Calculations on the (210) surface plane of Ta2Ge (No. 62) with r²SCAN yield a work function of 4.46 eV.
Calculations on Be2MnSi (No. 160) with GGA-PBEsol yield a formation energy of -0.07 eV per atom.
With r²SCAN, we obtain for the (101) surface plane of ordered AgIn0.125Ga0.875SeS (No. 1) a surface energy of 0.39 J/m².
With derived from the study of a defect (r²SCAN, against HSE06's band edges), and from the study of self-trapping (r²SCAN, with the carrier's self-interaction removed), we obtain for TiPb3O5 (No. 4) a cost of replacing a hole by a proton of -0.92 eV.
With r²SCAN, we obtain for ilmenite-type MgGeO3 (No. 148) an electrons' distance to the next band at their edge of 2.96 eV, a holes' least distance to the next band, among the states near their edge of 0.01 eV, a hole mass in the lightest direction of 3.17 mₑ, a hole mass in the heaviest direction of 4.50 mₑ, a distance from the holes' edge to the other spin's of 0.00 eV and a holes' distance to the next band at their edge of 0.13 eV.
Calculations on GaCu4Y (No. 65) with r²SCAN yield a bulk modulus of 121 GPa.
With r²SCAN, we obtain for CdAuSr (No. 62) a bulk modulus of 51 GPa.
Calculations on Sr on Y's site in Ba2Y2O5 (C2/m) with r²SCAN, against HSE06's band edges yield a defect's acceptor level, above the valence-band top of 1.11 eV and a defect's deepest level, from the nearer band edge of 1.11 eV.
Calculations on YAlGeO5 (Pbam) with r²SCAN yield a volume of 10.6 Å³ per atom.
With r²SCAN+rVV10, we obtain for AgSbS (Pnma) a bulk modulus of 50 GPa.
With an estimate of Ce³⁺'s light (r²SCAN+U ΔSCF and a learned potential's force constants, scaled to measurement), we obtain for MgBa2Si2O7 (No. 15) an estimated energy of Ce³⁺'s 5d-4f emission of 3.61 eV.
With r²SCAN+rVV10, we obtain for AgBiP2S6 (P-1) a net magnetic moment of 0.00 μB per atom.